Simulation summary

When a sheet of SnS2 (+4.5% biaxial strain in its plane) is calculated with GGA-PBEsol, the E_vac − E_VBM is 7.0 eV.
We ran SevenNet-l3i5 (machine-learned potential) on Au2PbPSb (Amm2, no. 38) (under biaxial strain of +4.5% in the (001) plane) and found that its E(ε) − E(0) is 3.881 meV atom⁻¹ and its mean in-plane stress σ∥ (positive = tensile) is 0.464 GPa.
We ran GGA-PBE on ordered Cd0.5Zn0.5Se (R3m, no. 160) and found that its theoretical band-gap energy is 0.6 eV. Measurements on Cd0.5Zn0.5Se (alloy, F-43m) find a band gap of 2.1 eV (experimental value quoted from Adachi's 2009 compilation).
We ran SevenNet-0 (machine-learned potential) on ordered Hg0.125Mg0.875S0.75Te0.25 (P3m1, no. 156) and found that its lowest optical phonon frequency at Γ (imaginary shown as negative) is 21.61 cm⁻¹.